Simulation summary

orthorhombic Cu₂Se₃Si [No. 36] was studied in HSE06 hybrid DFT, where its ΔEf equals -0.4 eV/atom.
Within HSE06 hybrid DFT, tetragonal BiCuO₂ [No. 129] is found to have a ΔEf of -0.6 eV/atom.
Within GGA-PBE, MnS2 [P21/c] is found to have a ΔEf of -0.6 eV/atom. Experimentally, MnS2 (Pa-3) has a formation enthalpy of -210 kJ/mol, or -0.72 eV/atom (298 K, thermochemical tables).
hexagonal Fe₅Zr [No. 186] was studied in r2SCAN meta-GGA, where its ΔEf equals -0.1 eV/atom.
Within r2SCAN meta-GGA, tetragonal BBeMo [No. 109] is found to have a ΔEf of -0.4 eV/atom.
LiCaRhSn [F-43m] was studied in GGA-PBEsol, where its ΔEf equals -0.5 eV/atom.
orthorhombic CrCuFeO₄ [No. 74] was studied in r²SCAN+U, where its ΔEf equals -1.6 eV/atom.
Within r2SCAN meta-GGA, Eu2NBr [P-3m1] is found to have a ΔEf of -1.6 eV/atom.
Fe2TeO6 [P21] was studied in r²SCAN+U+rVV10, where its ΔEf equals -1.5 eV/atom.
orthorhombic Sc₂Sn [No. 62] was studied in GGA-PBE, where its ΔEf equals -0.6 eV/atom.
Within r2SCAN meta-GGA, YNi3B2 [P6/mmm] is found to have a ΔEf of -0.5 eV/atom.
Within r²SCAN+rVV10, (H3O)K3(HSO4)4 [P1] is found to have a ΔEf of -1.5 eV/atom.
Within r²SCAN+U, monoclinic CdNi₂O₃ [No. 11] is found to have a ΔEf of -1.2 eV/atom.
Within r²SCAN+rVV10, monoclinic C₄Cd₃N₈Tl₂ [No. 12] is found to have a ΔEf of 0.0 eV/atom.
monoclinic C₂HPN₂ [No. 8] was studied in r²SCAN+D4, where its ΔEf equals 0.5 eV/atom.
monoclinic C₂CaO₆Sr [No. 11] was studied in r2SCAN meta-GGA, where its ΔEf equals -2.4 eV/atom.